First-principles data

DFT (PBE) predicts that HfMoCN (space group R3m) (on the lattice of TiMoCN) has a mean NN distance of 2.136 angstrom and a ⟨dNN⟩ (Hf site, 6-fold coordination) of 2.172 angstrom.
GW (G0W0 from PBE) predicts that BiAsSeTe2 (space group R3m) (remark: doubtful: the gap is so narrow that the bands may be crossed or inverted) has a calculated E_gap of 0.06 eV.
DFT (PBE) gives hexagonal La3Ni13B2 (space group P6/mmm) a net spin moment of 0.05 Bohr magnetons per atom.
DFT (PBEsol) gives Ta2NbCN2 (space group P3m1) an a of 2.961 angstrom, a lattice constant c of 8.572 angstrom, a ρ_calc of 12.63 g/cm^3 and a mean NN distance of 2.211 angstrom.
DFT (PBE) predicts that orthorhombic GaAl2P3 (space group Cmc21) (Cmc21 site ordering, fraction of unlike pairs = 56%) has a ρ_calc of 2.870 g/cm^3, a mean NN distance of 2.381 angstrom, an a of 3.889 angstrom, a lattice parameter b of 20.18 angstrom and a lattice constant c of 6.388 angstrom.
PBE+D3(BJ) gives trigonal ZrPtS2Se2 (space group P3m1) (under +2.25% shear between [0001] and [1-100]) a strain-induced change in total energy of 0.328 meV/atom and a tangential stress of 0.211 GPa.
DFT (PBEsol) gives hexagonal gadolinium oxide (space group P-3m1) (under biaxial strain of +1% in the (0001) plane, other dimensions fixed) a mean NN distance of 2.317 angstrom, a d_min(Gd–first shell) of 2.246 angstrom and a maximum first-shell bond length around gadolinium of 2.602 angstrom.
DFT (PBE) predicts that monoclinic BaLaBi2Sb2 (space group Cm) has an atomic volume of 36.0 A^3/atom.
GFN1-xTB (tight binding) gives rock-salt TiN (space group Fm-3m) (+0.75% biaxial strain in the (001) plane) (remark: without LO-TO splitting) a highest phonon wavenumber at q = 0 (without LO–TO splitting) of 299 cm-1.
DFT (PBEsol) predicts that LiFeS2O8 (space group C2/m) (+1.5% biaxial strain in the (100) plane) has a largest single-site spin moment (m_max) of 3.784 μB, a strain-induced change in total energy of 1.343 meV/atom and a direction-averaged in-plane stress σip (positive for tension) of 1.293 GPa. When unstrained LiFeS2O8 (P21/c) is measured, the ordered moment is 4.33 μB (for Fe, 1.85 K, neutron powder diffraction).
DFT (PBEsol) gives cubic perovskite strontium titanate (at the lattice parameters of BaTiO3) a mean NN distance of 2.156 angstrom and a ⟨dNN⟩ (Sr site, 12-fold coordination) of 2.816 angstrom.
DFT-LDA gives zinc-blende BP (space group F-43m) (+3% biaxial strain in the (001) plane) (remark: without LO-TO splitting) a highest phonon wavenumber at q = 0 (without LO–TO splitting) of 793 cm-1. Measurements on unstrained BP (zinc blende, F-43m) find a highest zone-centre phonon of 794 cm⁻¹ (300 K, Raman scattering).
PBE+D3(BJ) gives trigonal In2AlTe2S2 (space group P3m1) (P = 3 GPa) a density of states at the Fermi level of 0.452 states/eV per atom.
PBE+U predicts that Ba2NiB6O12 (space group R-3) has a ΔHf of -2.88 eV atom⁻¹.
mBJ gives Ca2ZrHfO6 (space group Fm-3m) an orientationally averaged effective hole mass (harmonic average) of 1.596 mₑ.
DFT (PBEsol) predicts that cubic potassium niobate (under biaxial strain of -1% in the (001) plane) has a ρ_calc of 4.796 g/cm^3, a mean NN distance of 2.142 angstrom, a d_min(Nb–first shell) of 1.973 angstrom, a maximum first-shell bond length around niobium of 2.001 angstrom and a strain perpendicular to the (001) plane of 0.385 %. In the lab, unstrained KNbO3 (cubic perovskite, Pm-3m) shows a density of 4.634 g/cm³ (calculated from crystal structure).
DFT (PBE) gives Sr2AsNbO6 (space group P4/mmm) (on the lattice of Sr2SbNbO6) a mean NN distance of 2.199 angstrom and a ⟨dNN⟩ (As site, 6-fold coordination) of 2.135 angstrom.
optB88-vdW predicts that WMoTe4 (space group P-6m2) has a calculated E_gap of 0.75 eV.
HSE06@PBE predicts that tetragonal LuSi2TaO8 (space group I-4) has a calculated E_gap of 5.37 eV.
DFT (PBEsol) predicts that a two-dimensional (2D) nanosheet of vanadium disulfide (remark: without LO-TO splitting) has a highest phonon wavenumber at q = 0 (without LO–TO splitting) of 455 cm-1.
EDIP (force field) gives 21R-SiC (space group R3m) (-1% biaxial strain in the (0001) plane) an atomic volume of 10.2 A^3/atom. When unstrained SiC (P3m1) is measured, the volume is 10.33 Å³/atom (diffraction).
MACE-MPA-0 (machine-learned potential) gives monoclinic Nb2TiVS8 (space group Cm) a ΔHf of -0.85 eV atom⁻¹.
DFT (PBEsol) gives tetragonal indium tantalate (space group I41/amd) a lowest ω_opt(Γ) (< 0 if imaginary) of -73.14 cm-1.
DFT (PBEsol) gives orthorhombic Mn2PdNi5 (space group Pmmm) an atomic volume of 11.4 A^3/atom.
DFT (PBE) predicts that orthorhombic Y2ScTaO7 (space group Cmmm) has an atomic volume of 13.3 A^3/atom.
HSE06 hybrid DFT gives orthorhombic InAl2As2Sb (space group Imm2) (-2% uniaxial deformation along [001]) a calculated min. direct gap of 1.150 eV.
DFT (PBE) predicts that Ni2AlAs (space group Pmn21) (+1.6% biaxial strain in the (001) plane, other dimensions held) has a mean NN distance of 2.390 angstrom, a d_min(Al–first shell) of 2.416 angstrom and a maximum first-shell bond length around aluminum of 2.871 angstrom.
PET-OMat-S (machine-learned potential) gives tetragonal InGa2Al5N8 (space group P-42m) (under biaxial strain of -0.5% in the (001) plane) an atomic volume of 11.5 A^3/atom.
HSE06@PBE predicts that monoclinic CdHg2Zn3Se6 (space group Cm) has a calculated min. direct gap of 1.077 eV.
PBE+U gives orthorhombic SrMnPbO4 (space group P212121) a largest single-site spin moment (m_max) of 3.020 μB.
DFT (PBEsol) predicts that triclinic MnAlO3 (space group P-1) has a calculated min. direct gap of 1.309 eV.
DFT (PBE) predicts that trigonal InGaPSb (space group P3m1) has a density of states within about 0.2 eV of the Fermi energy of 0.154 states/eV per atom and an average Fermi velocity of 3.346 10⁵ m/s.